Calculated properties

## MoAg₆ (space group Fm3̄m, No. 225), -1.5% [111] uniaxial strain
DFT (PBEsol) results
a-axis length: 8.040 Å
crystal density: 9.501 g/cm3
average nearest-neighbour interatomic distance: 2.823 Å
distance from silver to the closest atom in its first coordination shell: 2.823 Å
distance from Ag to its farthest first-shell neighbor: 2.862 Å
mean transverse strain ε_trans: 0.558 %

## Hf₂SiN₄ (space group I4̄2d, No. 122)
DFT (PBE) results
a-axis length: 7.259 Å
cell parameter along the c axis: 6.609 Å
crystal density: 8.413 g/cm3
average nearest-neighbour interatomic distance: 1.845 Å
distance from silicon to the closest atom in its first coordination shell: 1.754 Å
distance from Si to its farthest first-shell neighbor: 1.754 Å

## Sr₂HfSnO₆ (space group P4/mmm, No. 123)
DFT (PBEsol) results
a-axis length: 4.089 Å
cell parameter along the c axis: 8.121 Å
crystal density: 6.950 g/cm3
average nearest-neighbour interatomic distance: 2.202 Å
distance from strontium to the closest atom in its first coordination shell: 2.867 Å
distance from Sr to its farthest first-shell neighbor: 2.895 Å

## Mg16GdAl12 (space group R3m)
PBE+U results
a-axis length: 15.08 Å
cell parameter along the c axis: 8.967 Å

## CuInO₂ (copper indium oxide) (space group P4mm, No. 99), under 12 GPa
DFT (PBEsol) results
a-axis length: 3.871 Å
crystal density: 8.047 g/cm3
average nearest-neighbour interatomic distance: 2.056 Å
distance from copper to the closest atom in its first coordination shell: 1.935 Å
distance from Cu to its farthest first-shell neighbor: 1.935 Å

## BaCaTi₂O₆ (space group P4/mmm, No. 123), (001)-plane biaxial strain: -0.75%
DFT (PBEsol) results
a-axis length: 3.889 Å
cell parameter along the c axis: 7.854 Å
crystal density: 5.161 g/cm3
average nearest-neighbour interatomic distance: 2.094 Å
distance from titanium to the closest atom in its first coordination shell: 1.899 Å
distance from Ti to its farthest first-shell neighbor: 2.028 Å

## CoPt3Ni2Cu6 (space group Pmm2), -2.4% biaxial strain in the (100) plane
DFT (PBEsol) results
a-axis length: 2.700 Å
b lattice parameter: 12.41 Å
cell parameter along the c axis: 4.279 Å
crystal density: 13.24 g/cm3
average nearest-neighbour interatomic distance: 2.493 Å
distance from nickel to the closest atom in its first coordination shell: 2.484 Å

## Fe5Co2Ni3 (space group P2/m), -2% uniaxial strain along [010]
DFT (PBEsol) results
a-axis length: 6.094 Å
b lattice parameter: 2.432 Å
cell parameter along the c axis: 7.502 Å
crystal density: 8.917 g/cm3
average nearest-neighbour interatomic distance: 2.432 Å
distance from cobalt to the closest atom in its first coordination shell: 2.432 Å

## LiBaGaF₆ (space group P312, No. 149)
DFT (PBE) results
a-axis length: 5.325 Å
cell parameter along the c axis: 5.591 Å
crystal density: 3.966 g/cm3
average nearest-neighbour interatomic distance: 2.026 Å

## Ba2ZrTiO6 (space group Pmm2), at 3 GPa
DFT (PBEsol) results
a-axis length: 4.080 Å
b lattice parameter: 8.068 Å
cell parameter along the c axis: 4.127 Å
crystal density: 6.232 g/cm3
average nearest-neighbour interatomic distance: 2.131 Å
distance from barium to the closest atom in its first coordination shell: 2.801 Å

## Ru2SnSeS2 (space group Pc)
DFT (PBEsol) results
a-axis length: 6.128 Å
b lattice parameter: 6.022 Å
cell parameter along the c axis: 6.117 Å
crystal density: 7.375 g/cm3
average nearest-neighbour interatomic distance: 2.357 Å
β (conventional cell): 112.2 deg

## Ta₃W₂C₅ (space group C2/m, No. 12), (001)-plane biaxial strain: -3%
DFT (PBEsol) results
a-axis length: 10.03 Å
b lattice parameter: 3.015 Å
cell parameter along the c axis: 7.772 Å
crystal density: 15.72 g/cm3
average nearest-neighbour interatomic distance: 2.147 Å
distance from tantalum to the closest atom in its first coordination shell: 2.142 Å

## HfZrTi₂Se₈ (space group Pmm2, No. 25), (001)-plane biaxial strain: +2%
DFT (PBEsol) results
a-axis length: 5.274 Å
b lattice parameter: 5.276 Å
cell parameter along the c axis: 10.38 Å
crystal density: 5.736 g/cm3
average nearest-neighbour interatomic distance: 2.547 Å
distance from selenium to the closest atom in its first coordination shell: 2.454 Å

## InAlPSb (space group R3m), +4.5% biaxial strain in the (0001) plane
DFT (PBE) results
a-axis length: 4.451 Å
cell parameter along the c axis: 20.82 Å
crystal density: 4.108 g/cm3
average nearest-neighbour interatomic distance: 2.620 Å
distance from phosphorus to the closest atom in its first coordination shell: 2.584 Å
distance from P to its farthest first-shell neighbor: 2.636 Å

## NaLiB₂F₈ (space group Amm2, No. 38), (010)-plane biaxial strain: -1%
DFT (PBEsol) results
a-axis length: 6.523 Å
b lattice parameter: 6.553 Å
cell parameter along the c axis: 6.274 Å
crystal density: 2.521 g/cm3
average nearest-neighbour interatomic distance: 1.533 Å
distance from boron to the closest atom in its first coordination shell: 1.401 Å

## V₃Co (space group Pm3̄n, No. 223)
DFT (PBEsol) results
a-axis length: 4.603 Å
crystal density: 7.213 g/cm3
average nearest-neighbour interatomic distance: 2.369 Å
distance from vanadium to the closest atom in its first coordination shell: 2.301 Å
distance from V to its farthest first-shell neighbor: 2.818 Å
experimental value: a = 4.676 Å (A15)

## Ti₃GeO₈ (space group Cm, No. 8), (100)-plane biaxial strain: -3%
DFT (PBEsol) results
a-axis length: 10.72 Å
b lattice parameter: 3.632 Å
cell parameter along the c axis: 7.245 Å
crystal density: 4.325 g/cm3
average nearest-neighbour interatomic distance: 1.875 Å
distance from titanium to the closest atom in its first coordination shell: 1.877 Å

## Ti₈C₅ (space group R3̄m, No. 166)
DFT (r2SCAN) results
a-axis length: 6.128 Å
cell parameter along the c axis: 14.86 Å
crystal density: 4.566 g/cm3
average nearest-neighbour interatomic distance: 2.114 Å
experimental value: a = 6.115, c = 14.9 Å (trigonal ordered)

## KRbAl₂Ge₂O₈ (space group P3, No. 143)
DFT (PBE) results
a-axis length: 5.374 Å
cell parameter along the c axis: 9.206 Å
crystal density: 3.258 g/cm3
average nearest-neighbour interatomic distance: 1.952 Å
distance from aluminum to the closest atom in its first coordination shell: 1.756 Å
distance from Al to its farthest first-shell neighbor: 1.777 Å

## Ga₃NPAs (space group Cm, No. 8)
DFT (PBEsol) results
a-axis length: 12.22 Å
b lattice parameter: 3.674 Å
cell parameter along the c axis: 5.150 Å
crystal density: 5.210 g/cm3
average nearest-neighbour interatomic distance: 2.113 Å
β (conventional cell): 114.9 deg

## FeCoSn2 (space group P6/mmm), +1.2% biaxial strain in the (0001) plane
DFT (PBE) results
a-axis length: 5.349 Å
cell parameter along the c axis: 8.663 Å
crystal density: 8.172 g/cm3
average nearest-neighbour interatomic distance: 2.633 Å
distance from iron to the closest atom in its first coordination shell: 2.675 Å
distance from Fe to its farthest first-shell neighbor: 2.717 Å

## BaCo₂F₈ (space group I4/mmm, No. 139)
PBE+U results
a-axis length: 7.195 Å
cell parameter along the c axis: 10.73 Å

## WMo4S10 (space group Cm), +3% biaxial strain in the (100) plane
PBE+D3(BJ) results
a-axis length: 14.86 Å
b lattice parameter: 3.248 Å
cell parameter along the c axis: 11.23 Å
crystal density: 5.447 g/cm3
average nearest-neighbour interatomic distance: 2.398 Å
distance from molybdenum to the closest atom in its first coordination shell: 2.392 Å

## MgCd3Te4 (space group P3m1), +3% uniaxial strain along [11-20]
DFT (PBE) results
a-axis length: 4.635 Å
cell parameter along the c axis: 15.10 Å
crystal density: 5.048 g/cm3
average nearest-neighbour interatomic distance: 2.841 Å
distance from cadmium to the closest atom in its first coordination shell: 2.850 Å
distance from Cd to its farthest first-shell neighbor: 2.874 Å

## Sr₂Ni₂Cd (space group C2/c, No. 15)
DFT (PBE) results
a-axis length: 10.16 Å
b lattice parameter: 5.939 Å
cell parameter along the c axis: 8.140 Å
β (conventional cell): 103.3 deg

## TbSmFe₂B₈ (space group I4/mmm, No. 139)
DFT (PBE) results
a-axis length: 7.609 Å
cell parameter along the c axis: 8.574 Å

## W₂Mo₂S₇Se (space group Pm, No. 6), (001)-plane biaxial strain: -2.4%
r2SCAN+D3(BJ) results
a-axis length: 5.384 Å
b lattice parameter: 3.109 Å
cell parameter along the c axis: 12.59 Å
crystal density: 6.804 g/cm3
average nearest-neighbour interatomic distance: 2.395 Å
distance from sulfur to the closest atom in its first coordination shell: 2.381 Å

## ScFeSi (space group Pnma, No. 62)
DFT (PBE) results
a-axis length: 6.544 Å
b lattice parameter: 4.054 Å
cell parameter along the c axis: 6.650 Å

## hexagonal MnPtGa (space group P6₃/mmc, No. 194), without spin polarization
DFT (PBE) results
a-axis length: 4.325 Å
cell parameter along the c axis: 5.190 Å
crystal density: 12.63 g/cm3
average nearest-neighbour interatomic distance: 2.530 Å
experimental value: MnPtGa (P63/mmc): a = 4.328, c = 5.576 Å (diffraction)

## BiSbTe₃, 2D form
DFT (PBE) results
a-axis length: 4.370 Å
b lattice parameter: 7.583 Å
average nearest-neighbour interatomic distance: 3.065 Å
height difference Δz between the highest and lowest atoms: 7.530 Å

## HfSnS₄ (space group P3̄m1, No. 164)
r2SCAN+D3(BJ) results
a-axis length: 3.638 Å
cell parameter along the c axis: 11.81 Å
crystal density: 5.218 g/cm3
average nearest-neighbour interatomic distance: 2.551 Å
distance from sulfur to the closest atom in its first coordination shell: 2.538 Å
distance from S to its farthest first-shell neighbor: 2.563 Å

## CaWO₄ (calcium tungsten oxide) (space group I4₁/a, No. 88), (001)-plane biaxial strain: -2%
DFT (PBE) results
a-axis length: 5.208 Å
cell parameter along the c axis: 11.71 Å
crystal density: 6.020 g/cm3
average nearest-neighbour interatomic distance: 1.912 Å
distance from calcium to the closest atom in its first coordination shell: 2.442 Å
distance from Ca to its farthest first-shell neighbor: 2.485 Å
experimental value: unstrained CaWO4 (scheelite, I41/a): a = 5.257, c = 11.372 Å, density 6.1 g/cm³ (single crystal)